First-principles data

Compound; Space group; Functional; Theoretical band gap [eV]; measured
LaTiTaO6; C2; DFT-PBE; 3.47; -
MgRb2Ge4; #216; DFT-HSE06; 1.40; -
LuSF; #129; DFT-HSE06; 2.33; -
TiClF3; #176; r2SCAN+rVV10; 2.85; -
AlInCaTe4; #82; DFT-HSE06; 2.64; -
AuKS; #63; DD-r2SCANH with spin-orbit coupling; 3.71; -
LiBO2; P21; r2SCANh; 6.94; LiBO2 (P21/c): optical gap 7.56 eV (vacuum-UV transmission cutoff)
FeLiAs; #119; DFT-r2SCAN; 0.18; -
Sr2N2H4; #44; DFT-HSE06; 3.38; -
AgCs6SbTe; #44; DFT-HSE06; 0.92; -
BaTlO2Br; #63; DFT-HSE06; 2.41; -
Cs2LiLaBi2; Ibam; DFT-r2SCAN; 1.12; -